Compound & Symmetry & Case & Method & Remark & Result & measured \\
\hline
W$_{5}$Cu & No. 65 & - & HSE06 & - & volume 15 Å³/atom & - \\
ordered NiTe$_{0.25}$S$_{0.75}$ & No. 6 & +1.5% strain applied along the [100] axis & rVV10 & - & density of states within about 0.2 eV of the Fermi level 0.807 states/eV per atom; energy relative to the unstrained cell 1.025 meV/atom; uniaxial stress, positive in tension 1.150 GPa & - \\
Zn4S2SeTe & Amm2 & - & PBEsol & doubtful & static dielectric constant 10 & - \\
3R-MoSe$_{2}$ & - & +1% strain applied along the [1$\bar{1}$00] axis & LDA & without LO-TO splitting & highest zone-center phonon 346 cm-1 & MoSe2 (monolayer, P63/mmc): highest zone-centre phonon = 355.1 cm⁻¹ (monolayer, 4 K, near-resonant Raman) \\